Calculated properties

r2SCAN+rVV10 predicts that Na$_{2}$Li$_{2}$IrO$_{4}$ (C2/m) (remark: doubtful: it includes the strain energy of another functional's geometry) has a formation energy of -1.58 eV/atom. r2SCAN+rVV10 gives a (010)-oriented TlNi$_{3}$O$_{6}$ surface (C2/m) (16.9 Å thin film) a largest spin moment on one atom of 0.816 μB. DFT-r2SCAN gives FrCsAu6Se4 (C2/m) a transverse speed of sound in a polycrystal of 0.804 km/s and an elastic Debye temperature of 84.57 K. optB88-vdW predicts that the point defect C$_{N}$ (site 2 of 3) in Sc$_{4}$In$_{3}$N$_{7}$ (R3) (sublattice concentration 1/14) (remark: doubtful: it includes the strain energy of another functional's geometry) has a substitution energy of 3.65 eV. DFT (LDA) predicts that an ultrathin sheet of MnGeS$_{4}$ (C2/m) (1L nanosheet) has a magnetic moment of 0.48 μB/atom. DFT-r2SCAN gives the (001) surface of Ta4Pd (Fmmm) (11.1 Å film) a density of states within about 0.2 eV of the Fermi level of 0.950 states/eV per atom. SOGGA gives the neutral point defect O$_{i}$ in SrAuP (I$\bar{4}$m2) (30-atom supercell) a density of states within about 0.4 eV of the Fermi level of 0.219 states/eV per atom. PET-MAD-S 1.6 (machine-learned potential) gives the (010) surface of Al3B2P4As (Cm) (3.6 Å film) a surface energy of 0.70 J/m2. r2SCAN+rVV10 predicts that the neutral point defect V$_{Se}$ (site 3 of 6) in NbMo$_{3}$Se$_{6}$Te$_{2}$ (P3m1) (36-atom supercell) has a density of states within about 0.4 eV of the Fermi level of 0.312 states/eV per atom. HSE06+D3(BJ) gives an ultrathin sheet of UO$_{2}$F$_{2}$ (R$\bar{3}$m) (4L) an electron affinity of 5.26 eV. GW (G0W0@r2SCAN) predicts that α-cristobalite GeO$_{2}$ has a calculated widest gap near the Fermi level of 6.561 eV and a calculated gap between filled and empty levels of 6.561 eV. In the lab, GeO2 (rutile, P42/mnm) shows a band gap of 4.68 eV (10 K, optical absorption). DFT-PBEsol predicts that the (010) surface of Ca2CoTeO6 (P21/c) (8.4 Å film) has an electron affinity of 4.83 eV. DFT-r2SCAN gives a neutral K vacancy in K2FeCuC6N6 (P-1) (32-atom cell) a net spin moment of the cell of 3.001 μB and a largest spin moment on one atom of 0.690 μB. DFT (LDA) gives Be$_{4}$B (P4/nmm) a density of states within about 0.4 eV of the Fermi level of 0.084 states/eV per atom. DFT-r2SCAN gives the point defect Ni$_{In}$ in a sheet of InSbGeTe$_{4}$ (sublattice concentration 1/4) a lattice constant a of 4.224 Å, a height between the outermost atoms of 10.76 Å, a mean distance from the doped site to its 6 nearest neighbours of 2.728 Å and a change in area per atom of -1.950 %. DFT-PBEsol predicts that a (11$\bar{2}$0) slab of BaSrF$_{2}$ (≈9-Å-thick layer with the outermost Ba substituted by Ca, indices in the ordered crystal's lattice basis) has a mean distance to the nearest neighbour of 2.337 Å, a height between the outermost atoms of 6.567 Å and a distance from a replaced site to the nearest atom of the rest of the film of 2.236 Å. DFT-r2SCAN predicts that a (11$\bar{2}$0)-oriented NbV$_{2}$C$_{2}$ surface (R$\bar{3}$m) (7.5 Å thin film) has a magnetic moment of 0.17 μB/atom. DFT-HSE06 gives the neutral point defect O$_{i}$ in Sc$_{2}$S (P4/nmm) (24-atom supercell) a density of states within about 0.4 eV of the Fermi level of 0.559 states/eV per atom. HSE03 gives InSn3 (I4/mmm) a density of states within about 0.4 eV of the Fermi level of 0.486 states/eV per atom. DFT-HSE06 gives V substituting for W (site 3 of 3) in W5Mo (P4/mmm) (1 in 20) a density of states within about 0.4 eV of the Fermi level of 0.340 states/eV per atom. rVV10 gives the point defect Cl$_{Se}$ (site 3 of 3) in TaPtSSe$_{3}$ (P3m1) (sublattice concentration 1/12) a density of states within about 0.4 eV of the Fermi level of 0.466 states/eV per atom. DFT-HSE06 gives HfTiO (P2/m) a density of states within about 0.4 eV of the Fermi level of 0.235 states/eV per atom. rev-vdW-DF2 gives a (111)-oriented Pt$_{3}$In$_{8}$Ga surface (Pm$\bar{3}$m) (3.7 Å thin film) a work function of 4.27 eV. HISS predicts that Si substituting for Al in Ti2AlN (P63/mmc) (1 in 8) has a density of states within about 0.4 eV of the Fermi level of 0.324 states/eV per atom. r2SCAN+SOC predicts that Ti4WGe3 (C2/c) has a density of states within about 0.4 eV of the Fermi level of 0.673 states/eV per atom. r2SCAN+rVV10 gives Sr$_{2}$Sc$_{2}$O$_{5}$ (C2/m) a calculated smallest direct gap of 4.258 eV. MACE-MPA-0 (machine-learned potential) gives Te substituting for I (next to 1 Bi, 4 I, 4 O and 4 Y) in a sheet of YBiO2I2 (1 in 8) a substitution energy of 1.12 eV. SevenNet-l3i5 (machine-learned potential) predicts that Ir$_{2}$Pd$_{2}$Co$_{3}$NiSi$_{4}$ (Fmm2) has a bulk modulus of 236 GPa. DFT-r2SCAN predicts that a (11$\bar{2}$0)-oriented Pb$_{4}$SnS$_{5}$ surface (R$\bar{3}$m) (8.3 Å thin film) has a calculated smallest direct gap of 1.331 eV. DFT-PBEsol predicts that the point defect Sr$_{Ba}$ in NaBaNb$_{2}$O$_{6}$ (P4/mmm) (doped with 16.7% strontium) has a density of states within about 0.4 eV of the Fermi level of 0.163 states/eV per atom. DFT-PBEsol predicts that the (010) surface of Ba2AuCu (Amm2) (6.8 Å film) has a work function of 2.94 eV. HSE06+D3(BJ) gives Sb$_{8}$SeS$_{5}$Te$_{6}$ (Cm) (remark: doubtful: it includes the strain energy of another functional's geometry) an energy of mixing from Sb4Se3Te3 and Sb4S3Te3 in the R3m structure of -2.189 meV/atom.